DFT results

## Na2LiP3O9·4H2O (space group P-1)
r2SCAN+rVV10 results
formation energy: -1.8 eV per atom

## tetradymite (Bi2Te2S) (space group R-3m, rhombohedral)
rev-vdW-DF2 results
total magnetic moment per atom: 0.0 μB/atom

## In2AlN3 (space group Cmc21, orthorhombic)
r²SCAN results
bulk modulus: 162 GPa

## Ba2ZnTeO6 (space group Fm-3m, cubic)
DD-RSH-CAM with spin-orbit coupling results
calculated bandgap: 4.0 eV
lab value: Ba2ZnTeO6 (12-layer polytype, R-3m): band gap = 3.52 eV (powder, UV-visible absorption)

## BaY2NiO5 (space group Immm, orthorhombic)
r2SCAN+U results
calculated bandgap: 2.7 eV
lab value: band gap = 2.3 eV (photoemission and inverse photoemission)

## Zr2CuGe4 (0 0 1) surface (space group Amm2, orthorhombic)
r²SCAN results
surface energy per unit area: 0.7 J m⁻²

## Mn4Al11 (space group P-1), no spin
r²SCAN results
modulus of rigidity: 95.4 GPa
Young's modulus of elasticity: 234 GPa

## Fe5Co3 (space group Im-3m, cubic)
the RPA on formation and cohesion (on r2SCAN's orbitals) results
remark: from ferromagnetic hcp Co
energy of formation from the elements within the RPA: -0.14 eV per atom

## Zr5AlSn3 (11-20) surface (space group P63/mcm, hexagonal)
r²SCAN results
vacuum work function: 3.9 eV

## Cs2B12H12 (space group Fm-3)
r²SCAN results
formation energy: -0.4 eV per atom

## BaCaSn (1 0 1) surface (space group Pnma, orthorhombic)
r2SCAN+rVV10 results
ionization potential (IP): 2.6 eV

## HgBeTe2 (space group I-42d, tetragonal)
r2SCAN+rVV10 results
structural energy difference, α-NaFeO2-type minus given structure: 322 meV per atom

## Zn2SnS4 (space group I-42m, tetragonal)
HSE results
calculated lowest direct bandgap: 2.82 eV

## Magnéli phase V9O17
r2SCAN+U results
remark: not an altermagnet
degree of spin polarisation of a current flowing in the best direction: 0.00 %
max. AM spin splitting: 0.00 eV
avg. altermagnetic splitting ΔE_avg: 0.000 eV

## LiAlO2 (space group P41212)
r²SCAN results
modulus of rigidity: 55 GPa
Young's modulus of elasticity: 139 GPa

## TiAsTe (space group Immm, orthorhombic)
r2SCAN+rVV10 results
volume: 20 Å³/atom
lab value: volume = 20.00 Å³/atom (153 K, diffraction)

## BaFeTeO6 (space group P312, trigonal)
r2SCAN+U results
formation energy: -1.8 eV per atom

## Zr2CuSi (space group P21/m, monoclinic)
r²SCAN results
formation energy: -0.5 eV per atom

## Cr3B2 (space group P4/mbm, tetragonal), non-spin-polarized
r²SCAN results
formation energy: -0.3 eV per atom

## NaPt3O6 (space group Cmmm, orthorhombic)
r²SCAN results
modulus of rigidity: 72 GPa
Young's modulus of elasticity: 191 GPa

## Li6CuGa2 (space group R-3m, rhombohedral)
r²SCAN results
formation energy: -0.2 eV per atom

## BaS3 (space group P-421m, tetragonal)
r2SCAN+rVV10 results
bulk modulus: 42 GPa

## Ba3WN4 (space group Pbca, orthorhombic)
r²SCAN results
formation energy: -1.1 eV per atom

## Tl2WCl6 (space group I4/mmm, tetragonal)
r²SCAN results
formation energy: -1.2 eV per atom

## HfVSi (space group P4/nmm, tetragonal)
r²SCAN results
total magnetic moment per atom: 0.0 μB/atom

## CrTiBr6 (space group P-31c, trigonal)
r2SCAN+U+rVV10 results
D_calc: 4.32 g/cc
decomposition energy ΔEd (compound minus competing phases): 6 meV per atom

## ScP5 (space group P21/m, monoclinic)
AFQMC on the volume (with the RPA's size correction) results
bulk modulus from auxiliary-field quantum Monte Carlo: 74.5 GPa
volume from auxiliary-field quantum Monte Carlo: 18.34 Å³/atom
ΔV/V (AFQMC − DFT): -0.9 %

## NiO (space group Fm-3m, cubic), start: r²SCAN
G0W0 from r2SCAN results
r2SCAN+G0W0 band gap: 3.66 eV
minimum spin-conserving direct band gap (r2SCAN+G0W0): 4.00 eV
spin splitting of the conduction band edge (r2SCAN+G0W0): 0.00 eV
VBM spin splitting from G0W0 with an r2SCAN starting point: 0.00 eV
lab value: band gap = 3.85 eV (p-type)

## FeAlSi2 (space group Cmcm, orthorhombic)
r²SCAN results
formation energy: -0.2 eV per atom

## La6CoIn2 (space group C2/m)
r²SCAN results
calculated bandgap: 0.0 eV

## Ba2Mg3H10 (space group C2/m, monoclinic)
r²SCAN results
modulus of rigidity: 28 GPa
Young's modulus of elasticity: 69 GPa

## TbFeO3 (space group Pnma, orthorhombic)
r2SCAN+U results
spin-spiral energy gain over the lowest collinear state: 0.0 meV per magnetic atom
fraction of the spin-twist energy cost canceled by competing exchange interactions: 15 %
spin-spiral turn angle between the closest neighbors that turn, measured from collinear alignment: 0.00 °
spin-spiral rotation angle per unit length: 0 ° per nm